First-principles data

We ran DFT-r2SCAN on Cu2GaBSe4 (Ama2) and found that its D_calc is 5.596 g/cm3, its nearest-neighbor distance averaged over all atoms is 2.196 Å, its cell parameter a is 7.683 Å, its unit-cell parameter b is 7.704 Å, its c is 10.50 Å and its mean Ga-site bond distance (CN = 4) is 2.444 Å. We ran OFR2 on orthorhombic Ca2HfSc3Ir4 (C222, #21) and found that its computed band gap is 0.00 eV. We ran rev-vdW-DF2 on orthorhombic Mo3ReS6Te2 (Imm2, #44) (-1.5% (010) biaxial strain) and found that its cell volume per atom is 19.1 Å³/atom. When monoclinic BaBi2O6 (C2/c, #15) is calculated with DFT-r2SCAN, the D_calc is 6.896 g/cm3, the nearest-neighbor distance averaged over all atoms is 2.177 Å, the cell parameter a is 7.969 Å, the unit-cell parameter b is 19.34 Å, the c is 5.696 Å and the β angle of the conventional unit cell is 134.4 degrees. When rhombohedral MgCdZn2S4 (R3m, #160) (-0.75% (0001) biaxial strain) is calculated with DFT-PBEsol, the direction-averaged hole mass mh (harmonic mean) is 0.509 mₑ, the strain energy per atom is 1.030 meV atom⁻¹ and the average in-plane normal stress (+ tensile, − compressive) is -0.884 GPa. When monoclinic Ag4Bi (C2/m, #12) is calculated with r2SCAN+SOC, the cell volume per atom is 20.0 Å³/atom. When CaNi2Sb2O4Se2 (I4/mmm) is calculated with PBEsol+DMFT, the computed band gap is 0.00 eV. When Y6IrO12 (R-3) (+4.5% uniaxial strain along [0001]) is calculated with DFT-r2SCAN, the maximum spin magnetic moment on a single atom is 1.677 μ_B, the strain energy per atom is 14.70 meV atom⁻¹ and the uniaxial stress (+ tensile, − compressive) is 7.400 GPa. We ran M06 on tetragonal CuInSeS (P-4, #81) and found that its computed band gap is 1.43 eV. In experiments on CuInSeS (alloy, I-42d), the band gap is 1.2 eV. When orthorhombic TiVGe4 (F222, #22) (+2.4% (001) biaxial strain) is calculated with DFT-PBEsol, the cell volume per atom is 15.4 Å³/atom. We ran DFT (LDA) on monoclinic CaY2Au2AgIn3 (Cm, #8) and found that its electronic DOS in a window of about ±0.4 eV centered on the Fermi energy is 0.468 states/eV per atom. When stannite-type Cu2ZnGeSe4 is calculated with MS1 (remark: doubtful: it includes the strain energy of another functional's geometry), the E_form is -0.32 eV/atom. When rhombohedral Sc4Si3GeO14 (R-3m, #166) is calculated with DFT-r2SCAN, the 50th-percentile optical transition energy is 9.464 eV. When orthorhombic CaZrO3 (Pnma, #62) (+1.6% [010] uniaxial strain, lateral dimensions fixed) is calculated with DFT-HSE06, the onset of the high-absorption region (α ≥ 10/μm) is 5.873 eV, the R(589 nm) is 11.27 %, the RI at 589 nm is 2.011, the extinction coefficient at 589 nm is 0.000, the RI at 193 nm is 2.814 and the extinction coefficient at 193 nm is 0.490. Experimentally, unstrained CaZrO3 (orthorhombic perovskite, Pnma) has a refractive index of 2.06 (at 589 nm, greatest principal value). We ran MACE-MPA-0 (machine-learned potential) on tetragonal ScTi5Fe4Cu2 (I4/mmm, #139) and found that its G_VRH is 57.24 GPa, its Young's modulus (Voigt–Reuss–Hill average) is 151.0 GPa, its elastic constant C11 is 218.9 GPa, its elastic constant C12 is 92.78 GPa, its elastic constant C13 is 108.0 GPa and its elastic constant C33 is 198.6 GPa. When orthorhombic TiV2CrN4 (Cmmm, #65) is calculated with PBEsol+DMFT, the highest long-lived on-site d-electron moment in the paramagnetic (PM) phase is 1.814 μ_B and the instantaneous d-shell moment (maximum over sites) is 2.426 μ_B. When orthorhombic AsNS2Cl6 (Immm, #71) is calculated with PET-OMAD-S+D3(BJ) (machine-learned potential), the E_form is -0.34 eV/atom. We ran DFT-PBEsol on hexagonal Pd3InSn2 (P-6m2, #187) (pressure: 1 GPa) and found that its electronic DOS in a window of about ±0.2 eV centered on the Fermi energy is 0.483 states/eV per atom. We ran mBJ on thortveitite (Sc2Si2O7) (C2/m, #12) (pressure: 3 GPa) and found that its direction-averaged hole mass mh (harmonic mean) is 4.015 mₑ. When ZrPd2RuSi4 (Pm) is calculated with OFR2, the electronic DOS in a window of about ±0.2 eV centered on the Fermi energy is 0.427 states/eV per atom. We ran rVV10 on tetragonal Hf4Ta4TeSe3 (I4mm, #107) and found that its compression modulus is 60 GPa. We ran DFT-HSE06 on trigonal GaBN2 (P3m1, #156) and found that its average electron effective mass is 0.39 mₑ. When orthorhombic Ni2OCl2 (Fddd, #70) (using the Cu2OCl2 cell parameters) is calculated with PBEsol+DMFT, the highest long-lived on-site d-electron moment in the paramagnetic (PM) phase is 1.850 μ_B and the instantaneous d-shell moment (maximum over sites) is 1.889 μ_B. We ran EAM (force field) on cubic FePd (Pm-3m, #221) (remark: not the ground state) and found that its G_VRH is 42.70 GPa, its Young's modulus (Voigt–Reuss–Hill average) is 118.2 GPa, its elastic constant C11 is 186.8 GPa, its elastic constant C12 is 162.1 GPa, its elastic constant C44 is 91.33 GPa and its Poisson's ratio from the Hill-averaged bulk and shear moduli is 0.384. When hcp Al (under uniaxial strain of +1.6% in the [0001] direction) is calculated with DFT-HSE06, the computed band gap is 0.00 eV. In experiments on unstrained Al (phase not stated), the band gap is 0 eV (a metal, no gap). We ran SevenNet-l3i5 (machine-learned potential) on Ir2PtNi (P4/mmm) and found that its cell volume per atom is 14.0 Å³/atom. When orthorhombic LaBiIn2O6 (Pmn21, #31) (+1% (010) biaxial strain) is calculated with DFT-HSE06, the onset of the high-absorption region (α ≥ 10/μm) is 4.484 eV, the R(589 nm) is 15.98 %, the RI at 589 nm is 2.332, the extinction coefficient at 589 nm is 0.000, the RI at 193 nm is 2.522 and the extinction coefficient at 193 nm is 1.270. When monoclinic CuNbO3 (C2/m, #12) is calculated with DFT-HSE06, the computed band gap is 2.23 eV. When it is measured, the band gap is 2.0 eV (monoclinic). When Mo4GaPbC2 (P-6m2) is calculated with PET-MAD-S 1.6 (machine-learned potential), the E_form is 0.02 eV/atom. We ran DFT-r2SCAN on tetragonal V5Se4 (I4/m, #87) (+0.75% (001) biaxial strain) and found that its cell volume per atom is 16.1 Å³/atom. When C12H18P2O5 (P1) (at 1.5 GPa) is calculated with CAM-B3LYP, the computed min. direct gap is 5.658 eV. When rhombohedral Nb2TiTa2C5 (R3m, #160) is calculated with SevenNet-l3i5 (machine-learned potential), the compression modulus is 290 GPa.